{"formula": "MoO₆PSi", "sg": "#14", "xc": "r²SCAN+U+rVV10", "shear elastic modulus [GPa]": 59, "Young's modulus [GPa]": 148}
{"formula": "cesium hafnium tantalum nitride CsHf₄Ta₂N₉", "sg": "#2", "xc": "DFT (r2SCAN)", "shear elastic modulus [GPa]": 36, "Young's modulus [GPa]": 95}
{"formula": "rock salt tantalum carbide", "xc": "DFT (LDA)", "shear elastic modulus [GPa]": 241, "Young's modulus [GPa]": 590, "experiment": "shear modulus = 216 GPa (room-temperature experiment of Brown et al. 1966), Young's modulus = 560 GPa"}
{"formula": "NaAgTa2O6", "sg": "C2/m", "xc": "DFT (r2SCAN)", "shear elastic modulus [GPa]": 33, "Young's modulus [GPa]": 87}